Computed values

r²SCAN gives Hf₃Os₂Sn₂ (I4/mmm) a density of 13.45 g/cm³, an energy above competing phases of 144 meV/atom, a cohesive energy of 6.39 eV/atom and a states at Fermi level of 0.62 per eV per atom.
r²SCAN predicts that the (0001) surface of SrZr₂CN₂ (P3̄m1) has a work function of 2.46 eV.
r²SCAN gives CsAlTe₂ (I4̄2d) an electronic permittivity by r2SCAN of 5.34.
r²SCAN gives MgScAlSe₄ (Imma) a density of 4.20 g/cm³, an energy above competing phases of 43 meV/atom and a cohesive energy of 4.24 eV/atom.
HSE06 predicts that SiSe₂ (I4̄2d) has a formation energy of -0.53 eV/atom. When SiSe2 (phase not stated) is measured, the formation enthalpy is -0.6136 eV/atom (single crystal, 298.15 K, fluorine combustion calorimetry).
r²SCAN gives Au₃Zn (I4/mmm) a volume of 16.6 Å³/atom. Experiment gives Au3Zn (Cmce) a volume of 16.26 Å³/atom (diffraction).
r²SCAN predicts that triclinic MoO₃·H₂O has a formation energy of -1.61 eV/atom. Measurements on it find a formation enthalpy of -256.9 kcal/mol for H2MoO4 (white, 298 K).
PBEsol gives the (411) surface of NbNi8 (I4/mmm) a work function of 4.84 eV.
r²SCAN predicts that Sr₂MgOsSi₂ (P4/nmm) has a shear modulus of 39 GPa and a Young's modulus of 94 GPa.
r²SCAN gives Mg₂Pd₂Al (I4/mmm) a density of 5.82 g/cm³, an energy above competing phases of 40 meV/atom, a cohesive energy of 3.73 eV/atom and a states at Fermi level of 0.33 per eV per atom.
DD-r²SCANH with spin-orbit coupling predicts that Hg₉Zn₁₁Se₁₆S₄ (I4̄) has a computed band gap of 1.28 eV.
HSE06 predicts that RbY₃F₁₀ (Fm3̄m) has a computed least direct gap of 9.30 eV.
r²SCANh predicts that SrCu2SiSe4 (C2) has a formation energy of -0.91 eV/atom.
HSE06 gives BeSiN₂ (Pmc2₁) a computed band gap of 6.40 eV.
r²SCAN predicts that the (0001) surface of Zn₂Ti₃O₈ (P6₃mc) (remark: may be polar) has a surface energy of 0.89 J/m2.
r²SCAN predicts that ZrNiPd₂ (R3m) has a volume of 15.0 Å³/atom.
r²SCAN+rVV10 gives the (100) surface of NaCl-type SrO an ionization potential of 3.78 eV.
r²SCAN gives Co₂ZnB₂ (Cmmm) a magnetic moment of 0.00 μB/atom.
DD-RSH-CAM with spin-orbit coupling gives Ga₃VO₇ (R3m) a computed band gap of 6.73 eV.
r²SCAN predicts that CaOs₂B₂ (Fddd) has a magnetic moment of 0.00 μB/atom.
r²SCAN gives CuSbTe (I4₁md) a density of 6.08 g/cm³, a cohesive energy of 2.88 eV/atom and a states at Fermi level of 0.246 per eV per atom.
r²SCAN+rVV10 gives Ca₅Ag₂Sb (I4/mcm) a shear modulus of 18 GPa and a Young's modulus of 47 GPa.
HSE06 predicts that Ba₂O(O₂) (C2/m) has a computed least direct gap of 3.96 eV and a computed band gap with spin-orbit coupling of 3.95 eV.
r²SCAN predicts that Ti₅Ir₄ (P3̄m1) has a shear modulus of 64 GPa and a Young's modulus of 174 GPa.